| compound | space group | case | observed | theory | remark | result |
|---|---|---|---|---|---|---|
| alpha-Ti | P63/mmc | at 1.5 GPa | Ti (P63/mmc) at ambient pressure: volume 17.64 Å³/atom (diffraction) | GFN1-xTB (tight binding) | - | cell volume per atom 18 A^3/atom |
| Nowotny–Juza MgLiAs | - | - | - | GW (G₀W₀@PBE) | - | calculated smallest direct gap 2.682 eV |
| ZB GaAs | - | at 1.5 GPa | GaAs (F-43m) at ambient pressure: thermal conductivity 46 W/(m K) (typical value) | PET-OMat-S+D3(BJ) (machine-learned potential) | - | average lattice thermal conductivity at 300 K 36.17 W m⁻¹ K⁻¹; average κL at 300 K (isotopically pure) 36.97 W m⁻¹ K⁻¹ |
| Ru₂TaTi | P4/mmm | - | - | DFT-r2SCAN | - | basal-plane ρλ 11.32 10⁻¹⁶ Ω m²; (ρλ)_c 8.702 10⁻¹⁶ Ω m² |
| RuO₂ | P4₂/mnm | - | - | r2SCAN+rVV10 | - | electronic density of states near the Fermi level (within about 0.4 eV) 0.602 states/eV per atom |
| zinc-blende ZnSe | F-43m | -2.4% uniaxial strain along [001], other dimensions held | - | PET-OMAD-S+D3(BJ) (machine-learned potential) | - | total energy per atom referenced to zero strain 3.539 meV per atom; σ (uniaxial, tension positive) -2.220 GPa |
| In₃Pd₂ | P3̄m1 | - | - | MACE-MPA-0 (machine-learned potential) | - | cell volume per atom 21 A^3/atom |
| Al₂NP | R3m | -2.4% biaxial strain in the (0001) plane | - | DFT (LDA) | - | calculated VBM–CBM gap 0.0 eV |
| AlB2-type ScB₂ | P6/mmm | at 6 GPa | - | DFT-r2SCAN | - | electronic density of states near the Fermi level (within about 0.2 eV) 0.275 states/eV per atom; Fermi-surface average of vF 6.391 10⁵ m/s; free-carrier plasma energy averaged over all directions 5.677 eV; intraband plasma energy for polarisation parallel to the basal plane 5.816 eV; intraband plasma energy for polarisation parallel to the c axis 5.388 eV; ρ0λ averaged over transport directions 10.34 10⁻¹⁶ Ω m² |
| Ga3P2Sb | I-4m2 | - | Ga3P2Sb (alloy, F-43m): band gap 1.65 eV (film) | DFT (LDA) | - | calculated VBM–CBM gap 0.5 eV |
| antifluorite Rb2Se | Fm-3m | - | - | DFT-PBE | doubtful | direction-averaged hole mass mh (harmonic mean) 2.611 mₑ |
| double perovskite InNaCs₂F₆ | - | - | - | DFT-PBEsol | - | Voigt-Reuss-Hill Poisson ratio ν_VRH 0.281; isotropic aggregate VP 3.650 km/s; speed of sound (shear waves, polycrystal) 2.016 km/s; θD from elastic constants 257.8 K |